When clausthalite (lead(II) selenide) is calculated with HSE06 hybrid DFT, the calculated minimum direct energy gap is 0.72 eV and the calculated fundamental gap including spin–orbit effects is 0.15 eV. In experiments on it, the smallest direct gap is 0.29 eV (rocksalt, 300 K) and the band gap is 0.26 eV (295 K, optical absorption edge).
When SrZr4Te8 (C2/m) is calculated with r2SCAN+rVV10, for the best-conducting or the mean polarisation (remark: above a zero of ε1 at 0.78 eV that is too damped to count), the lowest plasmon energy (best-conducting or mean polarization) is 15.90 eV.
We ran Boltzmann equation in r2SCAN on Zr3Al3N (Fd-3m) (remark: without scattering by electrons; metallic, and in good metals electrons carry most of the heat; the lattice part leaves out scattering by electrons, so may be too high) and found that its κ_L anisotropy (max/min) at 300 K from the r²SCAN phonon BTE is 1.00, its smallest eigenvalue of the κ_L tensor at 300 K (r2SCAN-BTE) is 9.55 W m⁻¹ K⁻¹ and its BTE-calculated mean phonon thermal conductivity κ_ph at 300 K using the r²SCAN functional is 9.55 W m⁻¹ K⁻¹.
We ran r2SCAN meta-GGA on Mn2Fe3Al4 (P-3m1) and found that its volume is 13 Å³ per atom.
When KZnSb (P6_3/mmc) is calculated with r2SCAN+rVV10, the formation energy from the elements is -0.5 eV/atom.
When TbFeB (Pnma) is calculated with r2SCAN meta-GGA, the formation energy from the elements is -0.2 eV/atom.
We ran r2SCAN meta-GGA on ZnAl2Te4 (zinc aluminum telluride) (I-4) and found that its lattice thermal conductivity along the a axis at 300 K from the Boltzmann transport equation with r2SCAN is 6.00 W m⁻¹ K⁻¹, its b-axis κ_l at T = 300 K obtained by solving the BTE with the r²SCAN functional is 6.00 W m⁻¹ K⁻¹, its c-axis κ_lat at 300 K from first-principles Boltzmann transport (r²SCAN) is 6.56 W m⁻¹ K⁻¹, its Λ_50 at 300 K (phonon BTE, r2SCAN) is 99.7 nm, its κ_L (avg., isotopically pure, 300 K, r2SCAN-BTE) is 6.39 W m⁻¹ K⁻¹ and its four-phonon scattering fraction for heat-carrying modes at 300 K from the Boltzmann transport equation with r2SCAN is 8.0 %.
When the (100) surface of chalcopyrite ZnSiP2 (I-42d) is calculated with r2SCAN meta-GGA, the surface energy γ is 1.1 J/m2.
When γ-germanium(IV) nitride is calculated with r2SCAN+rVV10, the rigidity modulus is 183 GPa and the modulus of elasticity is 443 GPa. As measured, it has a shear modulus of 141 GPa (γ, spinel, nanoindentation).
We ran HSE06 hybrid DFT on double perovskite LiLa2NbO6 and found that its calculated band gap is 5.1 eV.
We ran r2SCAN meta-GGA on Nd2Zn2Ga3 (Cmcm) and found that its ξ_0 (clean limit, r2SCAN) is 3693 nm, its λ_L (clean limit, r2SCAN) is 80 nm, its twice the first moment of the Eliashberg function α²F(ω) is 78.1 meV² and its α²F-weighted log-average phonon energy from r2SCAN is 12.9 meV.
When wurtzite-derived zinc titanium nitride is calculated with r2SCANh, the volume is 12 Å³ per atom.
We ran r2SCAN meta-GGA on Mo2As3 (C2/m) and found that its volume is 17 Å³ per atom.
When ZnSiN2 (I-42d) is calculated with r2SCAN meta-GGA, the ρ is 4.93 g/cc, the signed distance to the hull of all other phases (positive above) is 7 meV atom⁻¹ and the cohesive energy of the solid is 4.89 eV/atom.
When MgVO3 (Cmcm) is calculated with Boltzmann equation in r2SCAN+U, the off-diagonal share of the phonon thermal conductivity at 300 K in an r2SCAN+U BTE calculation is 2.51 % and the average frequency-normalised phonon broadening at 300 K from r2SCAN+U Boltzmann transport calculations is 1.63 %.
We ran r2SCAN meta-GGA on LiVF3 (R3c) and found that its volume is 11 Å³ per atom.